{"compound": "LiNbCl3", "space_group": "P63/mmc", "method": "SevenNet-l3i5 (machine-learned potential)", "G_VRH [GPa]": 5.83, "Hill-averaged Young's modulus [GPa]": 16.17, "single-crystal elastic constant C11 [GPa]": 42.16, "single-crystal elastic constant C12 [GPa]": 30.14, "single-crystal elastic constant C13 [GPa]": 12.64, "single-crystal elastic constant C33 [GPa]": 28.68}
{"compound": "CuInOS", "space_group": "Pmm2", "method": "MACE-MPA-0 (machine-learned potential)", "G_VRH [GPa]": 18.33, "Hill-averaged Young's modulus [GPa]": 50.24, "polycrystalline Poisson's ratio ν (Hill average)": 0.370, "longitudinal wave speed c_L in a polycrystal [km/s]": 4.099, "isotropic aggregate V_S [km/s]": 1.862, "θ_D^el [K]": 239.5}
{"compound": "Nb3W4Mo", "space_group": "Cmm2", "method": "PET-OMat-S (machine-learned potential)", "G_VRH [GPa]": 84.41, "Hill-averaged Young's modulus [GPa]": 225.9, "polycrystalline Poisson's ratio ν (Hill average)": 0.338, "longitudinal wave speed c_L in a polycrystal [km/s]": 5.024, "isotropic aggregate V_S [km/s]": 2.485, "θ_D^el [K]": 323.9}
{"compound": "Co2AgAl", "space_group": "P-6m2", "method": "SevenNet-0 (machine-learned potential)", "G_VRH [GPa]": 44.68, "Hill-averaged Young's modulus [GPa]": 118.9, "single-crystal elastic constant C11 [GPa]": 200.2, "single-crystal elastic constant C12 [GPa]": 135.5, "single-crystal elastic constant C13 [GPa]": 58.49, "single-crystal elastic constant C33 [GPa]": 173.8}
{"compound": "GaAlAsSb", "space_group": "R3m", "method": "GGA-PBE", "G_VRH [GPa]": 34.70, "Hill-averaged Young's modulus [GPa]": 85.86, "single-crystal elastic constant C11 [GPa]": 106.8, "single-crystal elastic constant C12 [GPa]": 31.28, "single-crystal elastic constant C13 [GPa]": 24.92}
{"compound": "Ir3RhAl4", "space_group": "Im-3m", "method": "GGA-PBE", "G_VRH [GPa]": 103.0, "Hill-averaged Young's modulus [GPa]": 267.7, "single-crystal elastic constant C11 [GPa]": 326.9, "single-crystal elastic constant C12 [GPa]": 169.7, "single-crystal elastic constant C44 [GPa]": 123.5, "polycrystalline Poisson's ratio ν (Hill average)": 0.299}
{"compound": "MnGa2O4", "space_group": "Fd-3m", "method": "PET-OMat-S (machine-learned potential)", "G_VRH [GPa]": 48.32, "Hill-averaged Young's modulus [GPa]": 131.4, "polycrystalline Poisson's ratio ν (Hill average)": 0.360, "longitudinal wave speed c_L in a polycrystal [km/s]": 6.388, "isotropic aggregate V_S [km/s]": 2.987, "θ_D^el [K]": 445.9}
{"compound": "NbP", "space_group": "I41md", "method": "LDA", "G_VRH [GPa]": 114.2, "Hill-averaged Young's modulus [GPa]": 290.0, "single-crystal elastic constant C11 [GPa]": 358.6, "single-crystal elastic constant C12 [GPa]": 180.1, "single-crystal elastic constant C13 [GPa]": 134.9, "single-crystal elastic constant C33 [GPa]": 292.9, "measured": "C11 = 350 GPa (tetragonal non-centrosymmetric, single crystal, 77 K, ultrasound pulse-echo), C33 = 280 GPa (tetragonal, 1.8 K, ultrasound pulse-echo with density)"}
{"compound": "zinc-blende ZnS", "space_group": "F-43m", "method": "PET-MAD-S 1.6 (machine-learned potential)", "G_VRH [GPa]": 34.33, "Hill-averaged Young's modulus [GPa]": 89.39, "single-crystal elastic constant C11 [GPa]": 103.0, "single-crystal elastic constant C12 [GPa]": 61.26, "single-crystal elastic constant C44 [GPa]": 47.96, "measured": "shear modulus = 31.5 GPa (sphalerite, 298 K, isotropic average), Young's modulus = 74.5 GPa (Cleartran grade), C11 = 104.6 GPa (single crystal, 300 K), C12 = 64.6 GPa (sphalerite, single crystal, 298 K), C44 = 45 GPa (cubic, single crystal, 298 K, adiabatic)"}
{"compound": "Ir2PtNi", "space_group": "P3m1", "method": "PET-OMat-S (machine-learned potential)", "G_VRH [GPa]": 91.55, "Hill-averaged Young's modulus [GPa]": 246.6, "single-crystal elastic constant C11 [GPa]": 454.7, "single-crystal elastic constant C12 [GPa]": 197.3, "single-crystal elastic constant C13 [GPa]": 179.3, "single-crystal elastic constant C33 [GPa]": 400.6}
{"compound": "YSc2GaN4", "space_group": "P4/mmm", "system": "using the YSc2InN4 cell parameters", "method": "GGA-PBE", "G_VRH [GPa]": 100.6, "Hill-averaged Young's modulus [GPa]": 240.8, "single-crystal elastic constant C11 [GPa]": 301.7, "single-crystal elastic constant C12 [GPa]": 23.04, "single-crystal elastic constant C13 [GPa]": 88.28}
{"compound": "AuCu3-type LaSn3", "method": "PET-OMAD-S (machine-learned potential)", "G_VRH [GPa]": 16.51, "Hill-averaged Young's modulus [GPa]": 45.28, "single-crystal elastic constant C11 [GPa]": 67.58, "single-crystal elastic constant C12 [GPa]": 53.94, "single-crystal elastic constant C44 [GPa]": 29.41, "polycrystalline Poisson's ratio ν (Hill average)": 0.371, "measured": "Young's modulus = 64 GPa (nanoindentation), C11 = 70.5 GPa (295 K, inelastic neutron scattering), C12 = 42 GPa (295 K, inelastic neutron scattering), C44 = 33.5 GPa (295 K, inelastic neutron scattering)"}
{"compound": "MgCdZn3Se5", "space_group": "R3m", "method": "MACE-MPA-0+D3(BJ) (machine-learned potential)", "G_VRH [GPa]": 19.01, "Hill-averaged Young's modulus [GPa]": 51.22, "single-crystal elastic constant C11 [GPa]": 88.30, "single-crystal elastic constant C12 [GPa]": 41.52, "single-crystal elastic constant C13 [GPa]": 35.98, "single-crystal elastic constant C33 [GPa]": 100.1}
{"compound": "Ca3Ga2O5Cl2", "space_group": "I4/mmm", "method": "SevenNet-0+D3(BJ) (machine-learned potential)", "G_VRH [GPa]": 37.44, "Hill-averaged Young's modulus [GPa]": 97.60, "single-crystal elastic constant C11 [GPa]": 147.9, "single-crystal elastic constant C12 [GPa]": 122.2, "single-crystal elastic constant C13 [GPa]": 49.32, "single-crystal elastic constant C33 [GPa]": 84.68}
{"compound": "ZrSSe", "space_group": "P3m1", "method": "LDA", "G_VRH [GPa]": 27.73, "Hill-averaged Young's modulus [GPa]": 67.43, "single-crystal elastic constant C11 [GPa]": 129.7, "single-crystal elastic constant C12 [GPa]": 26.89, "single-crystal elastic constant C13 [GPa]": 9.22}
{"compound": "V2N", "space_group": "I41/amd", "method": "PET-MAD-S 1.6 (machine-learned potential)", "G_VRH [GPa]": 104.8, "Hill-averaged Young's modulus [GPa]": 274.7, "single-crystal elastic constant C11 [GPa]": 486.8, "single-crystal elastic constant C12 [GPa]": 190.9, "single-crystal elastic constant C13 [GPa]": 124.1, "single-crystal elastic constant C33 [GPa]": 365.5}